Simulation summary

crystal  space group  experiment  method  result
ZnSi23  Pm-3n  -  HSE06  calculated lowest direct bandgap 1.18 eV; calculated E_g (with SOC) 1.14 eV
V6InSb  Pm-3  -  r2SCAN  α_s (opaque sample) 43 %; T_vis of a 10 nm film 16 %; mean imaginary part of the interband dielectric function from 800 to 2500 nm 40
As2O2Cl6  P21/c  -  r2SCAN+rVV10 shifted to the HSE06 gap  index of refraction at 589 nm along a principal axis tilted 16° from a 1.84; refractive index n_b at 589 nm 1.86; index of refraction at 589 nm for light polarized 38° from the c-axis 1.91
NaCaVO4  Cmcm  volume 13.80 Å³/atom (diffraction)  r2SCAN  atomic volume 13.9 A^3/atom